Computed values

trigonal WNbS2Te2 in No. 156 (+1% [1-100] uniaxial strain) was studied in GGA-PBE, where its density of states within about 0.2 eV of the Fermi level equals 0.631 states/eV per atom.
trigonal LiNaS2 in No. 156 was studied in PBEsol+D3(BJ), where its energy relative to the P63/mmc order equals 15.47 meV/atom.
Within GGA-PBEsol, orthorhombic MgSO4 in No. 63 (-1.5% [010] uniaxial strain) (remark: doubtful) is found to have a hole mass (harmonic mean over directions) of 2.060 m_e.
Al2NP in P-6m2 was studied in PBE+D3(BJ), where its lattice constant a equals 3.652 Å, its lattice constant c equals 5.537 Å, its density equals 2.568 g/cm³ and its mean distance to the nearest neighbour equals 2.109 Å.
tetragonal Cu3AgCo4 in No. 139 (+2.4% [001] uniaxial strain, lateral dimensions fixed) was studied in EAM (force field), where its energy relative to the unstrained cell equals 3.217 meV/atom and its uniaxial stress, positive in tension equals 3.473 GPa.
Within revPBE, tetragonal HfGeO4 in No. 115 is found to have a calculated smallest direct gap of 1.045 eV.
hexagonal NbTaN2 in No. 187 was studied in GGA-PBEsol, where its lowest optical phonon at the zone centre (negative if imaginary) equals 149.8 cm⁻¹.
Within GGA-PBEsol, rock-salt VN in No. 225 (using the TiN cell parameters) is found to have a net magnetic moment of 0.00 μB/atom.
monoclinic InY2N3 in No. 15 was studied in rev-vdW-DF2 (remark: doubtful: it includes the strain energy of another functional's geometry), where its formation energy equals -1.27 eV/atom.
Within WC, tetragonal CdCaPF in No. 129 is found to have a lowest optical phonon at the zone centre (negative if imaginary) of 66.22 cm⁻¹.
rhombohedral MoTiCN in No. 160 was studied in GGA-PBEsol, where its density of states within about 0.2 eV of the Fermi level equals 0.396 states/eV per atom and its mean Fermi velocity equals 5.208 10⁵ m/s.
Within r²SCAN, tetragonal TaAlO4 in No. 115 is found to have a volume of 9.8 Å³/atom. Measurements on TaAlO4 (C2/m) find a volume of 11.73 Å³/atom (diffraction).
Within PET-OMat-S (machine-learned potential), Al3AsSb2 in Imm2 (+1.6% biaxial strain in the (001) plane) (remark: without LO-TO splitting) is found to have a highest zone-center phonon frequency of 326 cm-1.
Within r²SCAN, rhombohedral ZrCo3Cs2F12 in No. 166 is found to have a largest spin moment on one atom of 2.760 μB.
Within r²SCAN, tetragonal Si3C in No. 115 is found to have a lowest optical phonon at the zone centre (negative if imaginary) of 205.1 cm⁻¹.
Ta2NbN3 in P-6 (-2.4% biaxial strain in the (0001) plane) was studied in GGA-PBE (remark: doubtful), where its density of states within about 0.2 eV of the Fermi level equals 0.104 states/eV per atom.